Simulation summary

Task: estimate the MPB, on r2SCAN with the gap of HSE06 result for strontium orthoarsenate (space group R-3m, no. 166).
Answer: shortest wavelength with anomalous dispersion in a waveguide 575 nm

Q: What does DFT (r2SCAN) give for Zr₄FeCo (space group I422, no. 97)?
A: The maximum magnetic moment on an individual atom is 1.49 Bohr magnetons, the spontaneous magnetization is 0.00 T and the Fermi-level spin polarization magnitude is 0.00 %.

Q: What does DFT (r2SCAN) give for the (101) surface of CaGaP (space group Pnma)?
A: The electron work function is 3.02 eV.

Q: What does r2SCAN+rVV10, at 0 K, by one route give for barium zincate (space group P3₁21, no. 152)?
A: The spontaneous polarisation is 0 μC/cm².

Task: estimate the DFT (r2SCAN) result for the Mg₂MnFe₃ (10-12) surface (space group P6₃/mmc, no. 194).
Answer: surface energy σ 1.64 J/m^2

In the lab, LaSeF (P63/mmc) shows a band gap of 2.81 eV (powder, diffuse reflectance).
Q: What does hybrid DFT (HSE06) give for LaSeF (space group P63/mmc)?
A: The calculated minimum vertical gap between the valence and conduction bands is 2.62 eV.

Q: What does r2SCAN+rVV10 give for BeCdSn₂As₄ (space group I-4, no. 82)?
A: The calculated minimum vertical gap between the valence and conduction bands is 0.49 eV.

Q: What does DFT (r2SCAN) give for the (101) surface of Al2Te4O11 (space group Pc)?
A: The surface energy σ is 0.61 J/m^2.